DFT results

long-period superstructure epsilon-Cu$_3$Sn by OFR2 => a-axis lattice constant 5.449 Å, unit cell dimension b 47.722 Å, c 4.256 Å [observed: a = 5.52, b = 47.79, c = 4.333 Å (293 K, diffraction, on the paper's own axes)]
chalcopyrite AgFeSe$_2$ in I-42d, No. 122 by DFT-LDA => V/N 21.5 Å³ per atom
α-selenium dioxide by vdW-DF-cx => V/N 14.6 Å³ per atom [observed: volume 14.58 Å³/atom (139 K, diffraction)]
orthorhombic lead bromide by r2SCAN+D4 => heat of formation -1.06 eV/atom [observed: formation enthalpy -66.2 kcal/mol (PbCl2 type, 298 K)]
FeI2 in P-3m1 by GGA-PBE => heat of formation -0.10 eV/atom [observed: formation enthalpy -113 kJ/mol (298 K)]
K2CuGa3Se6 in C2/c by GGA-PBE => V/N 27.4 Å³ per atom [observed: volume 26.18 Å³/atom (293 K, diffraction)]
AlV4S8 in F-43m by RPBE => V/N 18.3 Å³ per atom
monoclinic MgGa$_2$S$_4$ (magnesium thiogallate) in C2/c, No. 15 by r2SCANh => clamped-ion dielectric permittivity ε(∞) 4.97
zincblende copper(I) chloride by r²SCAN => V/N 19.3 Å³ per atom [observed: volume 19.90 Å³/atom (diffraction)]
1T-titanium ditelluride in P-3m1, No. 164 by AM05 => V/N 25.8 Å³ per atom [observed: volume 26.76 Å³/atom (diffraction)]
NaMnF3 in Pnma by MS2 => elastic modulus C$_{33}$ 95.6 GPa, elastic modulus C$_{44}$ 19.5 GPa, elastic modulus C$_{66}$ 26.0 GPa
rocksalt barium oxide in Fm-3m, No. 225 by PBE0 => B$_0$ 76 GPa [observed: bulk modulus 72 GPa (adiabatic)]
corundum-type titanium(III) oxide in R-3c, No. 167 by r2SCAN+rVV10 => longitudinal sound speed c$_l$ 8.86 km s⁻¹, v$_T$ 4.56 km s⁻¹, T$_D$ 699 K [observed: longitudinal speed of sound 8.535 km/s (α-Al2O3 type, 296 K, Hill average of single-crystal constants, ultrasonic pulse), transverse speed of sound 4.543 km/s (α-Al2O3 type, 296 K, Hill average of single-crystal constants, ultrasonic pulse), Debye temperature 691.7 K (α-Al2O3 type (trigonal), single crystal, 296 K, from elastic constants, from Hill average moduli, ultrasonic pulse)]
cubic YbP (ytterbium phosphide) in Fm-3m, No. 225 by r2SCAN+rVV10 => V/N 21.7 Å³ per atom [observed: volume 21.39 Å³/atom (diffraction)]
VCo3 in P63/mmc by PBE0 => a-axis lattice constant 5.196 Å, c 12.884 Å [observed: a = 5.032, c = 12.27 Å (diffraction)]
B1 sodium bromide by PET-OMAD, harmonic, on a structure that the potential relaxed and DFT didn't => ν$_{TO}$(Γ) 136 1/cm [observed: zone-centre TO phonon 135 cm⁻¹ (far-infrared spectroscopy)]